- Mg3Zn5O8 (Pm), uniaxial [001] strain of -2%: PET-OMAD-S+D3(BJ) (machine-learned potential) volume 12 Å³/atom
- NiCu3 (Cmmm): MACE-MPA-0 (machine-learned potential) volume 12 Å³/atom
- Hf3ZrO8 (Cmmm): PBE volume 11 Å³/atom
- SiO2 (silicon dioxide) (Ima2): non-SCC DFTB (tight binding) volume 17 Å³/atom [lab value: SiO2 (P3221): volume 12.54 Å³/atom (diffraction)]
- LaScO3 (P3m1): PBEsol volume 14 Å³/atom [lab value: LaScO3 (Pnma): volume 13.31 Å³/atom (diffraction)]
- Sb (elemental antimony) (R-3m): r²SCAN+D4 volume 29 Å³/atom [lab value: Sb (Pm-3m): volume 31.55 Å³/atom (diffraction)]
- Hf3ZrCN3 (Pmm2), (001)-plane biaxial strain: -3%: PBEsol volume 11 Å³/atom
- W2MoSi6 (Fmmm), -1.5% uniaxial strain along [001]: MACE-MPA-0 (machine-learned potential) volume 13 Å³/atom
- CuGaSe2 (P63/mmc), -3% biaxial strain in the (0001) plane: PBEsol volume 21 Å³/atom [lab value: unstrained CuGaSe2 (I-42d): volume 21.76 Å³/atom (293 K, diffraction)]
- VMnC (I-4m2): PET-OMat-S (machine-learned potential) volume 10 Å³/atom
- WMo3S5Se3 (Pm): PET-OMat-S+D3(BJ) (machine-learned potential) volume 18 Å³/atom
- RbVMnO6 (Imma), (100)-plane biaxial strain: +0.75%: SevenNet-0 (machine-learned potential) volume 14 Å³/atom
- Al4TeSe2S (P3m1): PBE+D3(BJ) volume 25 Å³/atom
- monoclinic tungsten diphosphide, uniaxial [010] strain of -1.6%: PET-OMat-S (machine-learned potential) volume 15 Å³/atom [lab value: unstrained WP2 (C2/m): volume 14.60 Å³/atom (diffraction)]
- RuCoAl2 (P2_1), (100)-plane biaxial strain: -1.5%: PET-OMAD-S (machine-learned potential) volume 13 Å³/atom
- Ti2HfMoC4 (C2/m), +1.2% uniaxial strain along [010]: LDA volume 10 Å³/atom
- HfTaC2 (P4/mmm): PBE volume 12 Å³/atom
- ilmenite-type LiTaO3 (R-3): vdW-DF-cx volume 11 Å³/atom [lab value: LiTaO3 (R3c): volume 10.56 Å³/atom (diffraction)]
- Ti3MoN2 (Imm2), (100)-plane biaxial strain: -3%: PBEsol volume 12 Å³/atom
- ThB12 (thorium dodecaboride) (Fm-3m), (111)-plane biaxial strain: +2.4%: r2SCAN volume 9 Å³/atom
- WMoN2 (P-3m1): PBEsol volume 10 Å³/atom
- SiC (carborundum) (P-6m2): non-SCC DFTB (tight binding) volume 12 Å³/atom [lab value: SiC (R3m): volume 10.35 Å³/atom (diffraction)]
- InAlGa2As2P2 (Pm): MACE-MPA-0 (machine-learned potential) volume 24 Å³/atom
- MgAgZn2 (Fm-3m): PBEsol volume 16 Å³/atom